Task: estimate the PBE result for β-GaN (+0.75% uniaxial strain along [001]).
Answer: density 5.893 g/cm³, mean distance to the nearest neighbour 1.972 Å, shortest distance from Ga to its first shell of neighbours 1.972 Å, longest distance from Ga to its first shell of neighbours 1.972 Å and mean transverse strain -0.253 %
Experiment gives unstrained GaN (zincblende, F-43m) a density of 6.095 g/cm³.

Task: estimate the PBEsol result for YInGa2O6 (P-3m1, No. 164).
Answer: hole mass (harmonic mean over directions) 2.011 m_e

Task: estimate the PBE result for Nb4CN3 (Pmm2, No. 25) (+3.38% shear strain between [100] and [001]).
Answer: density of states within about 0.4 eV of the Fermi level 0.322 states/eV per atom, energy relative to the unstrained cell 7.712 meV/atom and shear stress 6.482 GPa

Q: What does PBE give for Ga3As2Sb (I-4m2, No. 119)?
A: The bulk modulus is 54 GPa.

Q: What does PBE+D3(BJ) give for Hf2Zr2SnS10 (P-3m1, No. 164) (+1.5% biaxial strain in the (0001) plane)?
A: The computed band gap is 0.8 eV.

Q: What does PBEsol give for FeS2 (Pnnm, No. 58) (on the lattice of FeSe2)?
A: The shear modulus (Hill average) is 77.86 GPa, the Young's modulus (Hill average) is 157.2 GPa, the Poisson's ratio (Hill average) is 0.009, the longitudinal speed of sound in a polycrystal is 6.138 km/s and the transverse speed of sound in a polycrystal is 4.320 km/s.
In the lab, unstrained FeS2 (Pa-3) shows a Poisson's ratio of 0.16 (295 K, Voigt-Reuss-Hill average of measured elastic constants). In the lab, unstrained FeS2 (pyrite, Pa-3) shows a shear modulus of 132.5 GPa (isotropic polycrystalline average), a Young's modulus of 299.9 GPa, a longitudinal speed of sound of 8.4 km/s and a transverse speed of sound of 5.05 km/s.

Task: estimate the PBEsol result for VSeO4 (P21/c, No. 14) (spins alternating (010) planes).
Answer: computed smallest direct gap 0.497 eV

Task: estimate the PBE result for MnCo6Ni5 (P3m1).
Answer: volume 11 Å³ per atom

Q: What does SevenNet-l3i5 (machine-learned potential) give for InGaAl2S6 (R3, No. 146)?
A: The volume is 19 Å³ per atom.

Q: What does PBE give for Ba2SrTi3O9 (P-3m1, No. 164) (-1% uniaxial strain along [11-20])?
A: The lattice constant a is 5.661 Å, the lattice constant c is 6.944 Å, the density is 5.636 g/cm³, the mean distance to the nearest neighbour is 2.157 Å, the shortest distance from O to its first shell of neighbours is 1.987 Å and the longest distance from O to its first shell of neighbours is 2.014 Å.

Q: What does PET-OMat-S (machine-learned potential) give for Ba2FeTaO6 (P4/mmm) (-3% biaxial strain in the (001) plane) (remark: not the ground state)?
A: The energy relative to the unstrained cell is 26.17 meV/atom and the mean in-plane stress, positive in tension is -10.60 GPa.

Task: estimate the r²SCAN+rVV10 result for PbSiCTe (R3m, No. 160) (remark: doubtful).
Answer: hole mass (harmonic mean over directions) 0.672 m_e

Q: What does LDA give for Pb4Sn3Se7 (R-3m) (-1% biaxial strain in the (0001) plane)?
A: The energy relative to the unstrained cell is 1.361 meV/atom and the mean in-plane stress, positive in tension is -0.798 GPa.

Task: estimate the PBEsol result for Au2In3Sb (R3m, No. 160) (-0.75% biaxial strain in the (0001) plane).
Answer: strain normal to the (0001) plane 1.123 %

Task: estimate the PBE+D3(BJ) result for Mo3ReS5Se3 (P3m1, No. 156) (+1.6% biaxial strain in the (0001) plane, other dimensions held).
Answer: mean distance to the nearest neighbour 2.440 Å, shortest distance from S to its first shell of neighbours 2.391 Å and longest distance from S to its first shell of neighbours 2.417 Å

Task: estimate the MACE-MPA-0+D3(BJ) (machine-learned potential) result for YSc3GaN5 (R3m, No. 160).
Answer: lowest optical phonon at the zone centre (negative if imaginary) 89.81 cm⁻¹

Q: What does PBEsol give for PdPtBr4 (Pc, No. 7)?
A: The formation energy is -0.4 eV per atom.

Task: estimate the PBEsol result for YTaS4 (P-4m2, No. 115).
Answer: lowest optical phonon at the zone centre (negative if imaginary) -76.80 cm⁻¹

Task: estimate the LDA result for HfSSe (P3m1, No. 156).
Answer: volume 22 Å³ per atom

Task: estimate the PBE result for GeSiO4 (I-4).
Answer: lowest optical phonon at the zone centre (negative if imaginary) 146.5 cm⁻¹

Q: What does LDA give for SnSi11 (C2) (on the lattice of GeSi11) (remark: doubtful: the gap is so narrow that the bands may be inverted)?
A: The hole mass (harmonic mean over directions) is 0.222 m_e.

Q: What does PBEsol give for CsRbPb2I6 (P4/mmm, No. 123)?
A: The volume is 49 Å³ per atom.

Q: What does SevenNet-0 (machine-learned potential) give for ScYO3 (R-3, No. 148) (on the lattice of ScInO3)?
A: The elastic constant C44 is 68.69 GPa, the Poisson's ratio (Hill average) is 0.355, the longitudinal speed of sound in a polycrystal is 7.574 km/s, the transverse speed of sound in a polycrystal is 3.590 km/s and the elastic Debye temperature is 516.1 K.

Task: estimate the PBE+D3(BJ) result for AsSbI6 (R3).
Answer: density 5.197 g/cm³, mean distance to the nearest neighbour 2.889 Å, lattice constant a 7.251 Å, lattice constant c 20.17 Å and mean distance from the As site to its 6 nearest neighbours 2.878 Å

Q: What does PBEsol give for Co2GeSi (P21) (+2% uniaxial strain along [100], other dimensions held)?
A: The energy relative to the unstrained cell is 4.403 meV/atom and the uniaxial stress, positive in tension is 6.135 GPa.

Q: What does LDA give for Li3P (P6/mmm, No. 191)?
A: The computed band gap is 0.8 eV.

Task: estimate the AM05 result for GaVC2 (R3m, No. 160) (on the lattice of AlVC2).
Answer: mean electron effective mass 0.56 electron masses

Q: What does r²SCAN give for PbCdO2 (P4/mmm, No. 123)?
A: The computed band gap is 0.0 eV.

Task: estimate the PBEsol result for Ti3NbCo8 (R3m) (+3% biaxial strain in the (11-20) plane, other dimensions held).
Answer: mean distance to the nearest neighbour 2.475 Å, shortest distance from Nb to its first shell of neighbours 2.730 Å and longest distance from Nb to its first shell of neighbours 2.968 Å

Task: estimate the PBEsol result for TiSiO4 (P-421m, No. 113).
Answer: hole mass (harmonic mean over directions) 1.911 m_e

Q: What does LDA give for Ag2PbBiI (P3m1, No. 156)?
A: The formation energy is 0.0 eV per atom.

Task: estimate the PBE result for IrCo2 (Immm, No. 71) (+4.5% biaxial strain in the (010) plane, other dimensions held).
Answer: net magnetic moment 0.0 μB per atom